First-principles data

* monoclinic nickel cobalt oxide (NiCo2O6) [No. 12]: r2SCAN+U+rVV10 formation energy -0.76 eV per atom
* YZn2 [Imma]: DFT (r2SCAN) formation energy -0.45 eV per atom; vs measured: formation enthalpy = -143.8 kJ/mol, or -0.4968 eV/atom (powder, 298 K, zinc vapour pressure by dew point)
* hexagonal MgAl11 intermetallic [No. 191]: DFT (r2SCAN) formation energy 0.08 eV per atom
* rhombohedral CaLa2Ir9 intermetallic [No. 166]: DFT (r2SCAN) formation energy -0.48 eV per atom
* BaSrSb2 [Cm]: r2SCAN+rVV10 formation energy -1.12 eV per atom
* ZrFe4Ni [F-43m]: DFT (r2SCAN) formation energy -0.03 eV per atom
* Tl3Y(BO3)2 [P-3m1]: DFT (r2SCAN) formation energy -2.21 eV per atom
* tetragonal lanthanum nickel silicide (LaNi3Si) [No. 99]: DFT (r2SCAN) formation energy -0.50 eV per atom
* monoclinic cesium potassium copper chloride (CsKCuCl4) [No. 11]: r2SCAN+rVV10 formation energy -1.68 eV per atom
* tetragonal Ag5In2Sn intermetallic [No. 139]: DFT (r2SCAN) formation energy 0.05 eV per atom
* tetragonal TaMnPt2 intermetallic [No. 139]: DFT (r2SCAN) formation energy -0.69 eV per atom
* trigonal silver iridium oxide (AgIr2O6) [No. 162]: DFT (r2SCAN) formation energy -0.63 eV per atom